Task: estimate the DFT-LDA result for rock-salt scandium monoselenide in Fm-3m.
Answer: density of electronic states g(E) within roughly 0.2 eV on either side of the Fermi level 0.569 states/eV per atom and average Fermi velocity 6.855 10⁵ m/s

As measured, Os (P63/mmc) at ambient pressure has a shear modulus of 275.2 GPa (single crystal, Hill average of measured single-crystal constants), a Young's modulus of 675.2 GPa (single crystal, Hill average of measured single-crystal constants), a C11 of 749.5 GPa (single crystal, 300 K) and a C12 of 229.9 GPa (single crystal, 300 K).
Task: estimate the DFT (PBEsol) result for Os in P63/mmc (at 6 GPa).
Answer: density of electronic states g(E) within roughly 0.2 eV on either side of the Fermi level 0.576 states/eV per atom, average Fermi velocity 8.143 10⁵ m/s, G_VRH 296.1 GPa, E_VRH 732.3 GPa, elastic tensor component C11 842.8 GPa and elastic tensor component C12 264.9 GPa

Task: estimate the DFT-LDA result for Co2ZrSi2 in I4/mmm (at 10 GPa).
Answer: density of electronic states g(E) within roughly 0.2 eV on either side of the Fermi level 0.462 states/eV per atom

Task: estimate the LDA (VWN) result for AgCu2Sb in P-6m2 (in the InCu2Sb lattice).
Answer: density of electronic states g(E) within roughly 0.2 eV on either side of the Fermi level 0.480 states/eV per atom and average Fermi velocity 8.204 10⁵ m/s

Q: What does DFT (PBEsol) give for ZrAg in P4/nmm (in the TiAg lattice)?
A: The density of electronic states g(E) within roughly 0.2 eV on either side of the Fermi level is 0.565 states/eV per atom, the average Fermi velocity is 4.197 10⁵ m/s, the direction-averaged Drude plasma frequency is 5.136 eV, the in-plane Drude plasma frequency is 5.381 eV, the intraband plasma energy for polarisation parallel to the c axis is 4.605 eV and the bulk resistivity × MFP, directional mean is 12.18 10⁻¹⁶ Ω m².

Task: estimate the DFT (PBEsol) result for tetragonal zirconium dihydride (-2.4% uniaxial strain parallel to [100]).
Answer: density of electronic states g(E) within roughly 0.2 eV on either side of the Fermi level 0.235 states/eV per atom, average Fermi velocity 3.961 10⁵ m/s, direction-averaged Drude plasma frequency 3.652 eV, bulk resistivity × MFP, directional mean 18.30 10⁻¹⁶ Ω m², ΔE vs. the undeformed cell 2.558 meV/atom and longitudinal stress in uniaxial tension (+) or compression (−) -3.318 GPa

Task: estimate the r2SCAN meta-GGA result for LiIrAl2 in Fm-3m.
Answer: density of electronic states g(E) within roughly 0.2 eV on either side of the Fermi level 0.372 states/eV per atom and average Fermi velocity 8.157 10⁵ m/s

Task: estimate the r2SCAN meta-GGA result for B2 cobalt aluminide (+2.25% (111) biaxial strain, out-of-plane dimension fixed).
Answer: density of electronic states g(E) within roughly 0.2 eV on either side of the Fermi level 0.392 states/eV per atom, average Fermi velocity 3.037 10⁵ m/s, direction-averaged Drude plasma frequency 3.658 eV, in-plane Drude plasma frequency 3.662 eV, intraband plasma energy for polarisation parallel to the c axis 3.649 eV and bulk resistivity × MFP, directional mean 20.32 10⁻¹⁶ Ω m²